DFT results

formula & symmetry & system & theory & remark & result & observed \\
\hline
Sn9Si2C & P3m1, #156 & - & HSE06 & doubtful: it includes the strain energy of another functional's geometry & formation energy per atom 0.41 eV per atom & - \\
SrY3Mg4 & P4/mmm, #123 & - & r2SCAN & - & volume 29.7 Å³/atom & - \\
Ti4Pt7Ge6 & Im-3m, #229 & pressure: 2.5 GPa & PBEsol & - & magnetic moment 0.24 μB/atom & - \\
BaCaHgAs2 & Cmc21, #36 & - & PBEsol & - & volume 27.5 Å³/atom & - \\
Rb2MgMnF6 & P4/mmm, #123 & (001) in-plane biaxial strain of +1.5% & PBEsol+U & not the ground state & magnetic moment 0.50 μB/atom & - \\
Ag2SnSbSe4 & P2/m, #10 & lattice fixed to that of Ag2SnSbTe4 & rMS-RPBEl & - & electronic DOS in a window of about ±0.2 eV centered on the Fermi energy 0.291 states/eV per atom & - \\
Co2Pt & Cmcm & - & MEAM (force field) & - & volume 12.8 Å³/atom & - \\
C2N4O4S3 & C2/c, #15 & pressure: 1.5 GPa & HSE06+D3(BJ) & without LO-TO splitting & maximum zone-center phonon frequency (no LO-TO splitting) 1647 cm^-1 & - \\
Cd2ZnSe2Te & P3m1 & - & r2SCAN & - & crystal density 5.538 g/cm3; average nearest-neighbor distance ⟨d_NN⟩ 2.587 Å; cell parameter a 4.334 Å; lattice constant c 10.61 Å; average distance from the Zn site to its 4 nearest neighbors 2.601 Å & - \\
C3S8 & P-1 & - & HSE06+D3 & - & volume 22.4 Å³/atom & volume 20.98 Å³/atom (diffraction) \\
CaIrO3-type MnGeO3 & - & - & vdW-DF-cx & not the ground state; doubtful: it includes the strain energy of another functional's geometry & formation energy per atom -1.62 eV per atom & - \\
Ba2Au6AlTl5 & Pm, #6 & - & PBEsol & - & volume 24.4 Å³/atom & - \\